Simulation summary

* InAuTi (F-43m), with the lattice vectors of HfAuIn: TPSSh calculated band gap 0.70 eV
* AuTa (P4/nmm), -1.2% strain applied along the [100] axis: AM05 calculated band gap 0.00 eV
* strontium hexafluorotitanate (R-3m): hybrid DFT (HSE06) calculated band gap 6.58 eV
* Al4Ga2AuLa (P4/mmm): WC calculated band gap 0.00 eV
* Ni2RhMgC (P4/mmm): DFT-PBEsol calculated band gap 0.00 eV
* Be (P63/mmc), +5.4% shear strain between [0001] and [11-20]: PBEsol+D3(BJ) calculated band gap 0.00 eV [experiment: unstrained Be (P63/mmc): band gap 0 eV (a metal, no gap)]
* L21 AlCo2Mn, +2.4% biaxial strain parallel to (111): AM05 calculated band gap 0.00 eV
* GaNbO4 (P21212), on the lattice of AlNbO4: GW (G₀W₀@r2SCAN) calculated band gap 3.62 eV
* Ba4AsP (P4/mmm): hybrid DFT (HSE06) calculated band gap 0.00 eV
* NaYSTe (R3m): DFT-PBEsol calculated band gap 1.05 eV
* GaInTe2 (P3m1): DFT (LDA) (remark: doubtful: the gap is so narrow that the bands may be crossed or inverted) calculated band gap 0.05 eV
* In3N2P (P3m1), +2% uniaxial strain along [11-20]: DFT-PBEsol calculated band gap 0.00 eV
* Sn2TiVC4 (P3m1), with the lattice vectors of HfTiSn2C4: hybrid DFT (HSE06) calculated band gap 0.00 eV
* Ag2ZnCd (I-4m2): r2SCAN+D3(BJ) calculated band gap 0.00 eV
* In3GaP2Sb2 (C2), +1% biaxial strain in the (100) plane: hybrid DFT (HSE06) calculated band gap 0.73 eV
* WV3Ta2 (R-3m): DFT-PBEsol calculated band gap 0.00 eV
* Mo2Se3Te (P-6m2): GW (G₀W₀@HSE06) calculated band gap 1.06 eV [experiment: Mo2Se3Te (alloy, P63/mmc): optical gap 1.42 eV (1 layer, photoluminescence peak)]
* Ca4Mg2Sb3As (Cm), on the lattice of Sr4Mg2Sb3As: HSE12s+SOC calculated band gap 1.38 eV
* CuGeF6 (P-1), -1.5% (001) biaxial strain, out-of-plane dimension fixed: GW (G₀W₀@HSE06) calculated band gap 8.59 eV
* TiTaRuAl5 (P4/mmm): hybrid DFT (HSE06) calculated band gap 0.00 eV
* Ga2Al2Te3SSe2 (P1): DFT-PBEsol calculated band gap 0.58 eV
* SnGe (C2/m), at 8 GPa: hybrid DFT (HSE06) calculated band gap 0.58 eV
* InAl3P3Sb (P3m1): evGW@r2SCAN calculated band gap 1.50 eV
* Sn2VS3Se3 (R3): r2SCAN+D3(BJ) calculated band gap 0.00 eV